α-Ga₂O₃ (space group R3̄c, No. 167) (-1.5% biaxial strain in the (0001) plane) was studied in LDA, where its average electron effective mass equals 0.24 m0. Experimentally, Ga2O3 (alpha (corundum, rhombohedral), R-3c) has an electron mass of 0.316 m_e (film, along c, infrared ellipsometry).

Within PBE, NaHZnP₂O₇ (space group P1̄, No. 2) (-3% uniaxial strain along [100]) is found to have an average electron effective mass of 0.48 m0.

α-SnS (space group Pnma) was studied in LDA, where its average electron effective mass equals 0.18 m0. When SnS (Pnma) is measured, the electron mass is 0.45 m_e (orthorhombic, density-of-states).

Al₄P₃Sb (space group Cm, No. 8) (+1.2% shear strain between [010] and [001]) was studied in LAK (remark: doubtful), where its average electron effective mass equals 0.36 m0.